We ran r2SCAN on MoWNi (P3m1) and found that its density of states within about 0.2 eV of the Fermi energy is 1.052 states/eV per atom and its mean Fermi speed is 3.486 10⁵ m/s.
When rutile TiO2 (P42/mnm) (-0.75% biaxial strain in the (001) plane) is calculated with PBE, the mean atomic volume is 10.6 Å3/atom. Measurements on unstrained TiO2 (P42/mnm) find a volume of 10.41 Å³/atom (diffraction).
We ran PBEsol on In₃P₂As (Pmm2, orthorhombic) and found that its mean atomic volume is 26.3 Å3/atom.
When β-TaNO (P21/c) is calculated with HSE06, the computed minimum direct band gap is 3.331 eV. In the lab, TaNO (P21/c) shows a smallest direct gap of 2.67 eV (powder, optical).
When Zr₃Si₃N₈ (P6̄, hexagonal) (cell parameters taken from Ti₃Si₃N₈) is calculated with HSE06, the computed E_g is 2.32 eV.
When SnSi₂ (I4₁/amd, tetragonal) is calculated with optB88-vdW, the computed E_g is 0.00 eV.
We ran MACE-MPA-0+D3(BJ) (machine-learned potential) on ordered Mg₀.₂₅Cd₀.₂₅Zn₀.₅Se (Pm, monoclinic) (remark: without LO-TO splitting) and found that its highest Γ-point phonon frequency is 282 cm^-1.
When NbWMo (P3m1) (at 4 GPa) is calculated with r2SCAN, the density of states within about 0.2 eV of the Fermi energy is 0.458 states/eV per atom and the mean Fermi speed is 8.164 10⁵ m/s.
We ran vdW-DF on TaTiW₂ (Pmmm, orthorhombic) and found that its mean atomic volume is 17.1 Å3/atom.
When YS (Fm3̄m, cubic) (cell parameters taken from ScS) is calculated with LDA, the bulk elastic modulus is 225 GPa. Experiment gives unstrained YS (Fm-3m) a bulk modulus of 96.95 GPa (single crystal, from ultrasonic single-crystal elastic constants).
When Ta₅AlSiC₃ (R3m, rhombohedral) is calculated with AM05 (remark: doubtful: it includes the strain energy of another functional's geometry), the formation enthalpy is -0.60 eV per atom.
We ran PBE on Mo4Cr2B (Fd-3m) and found that its largest atomic spin magnetic moment is 0.000 Bohr magnetons.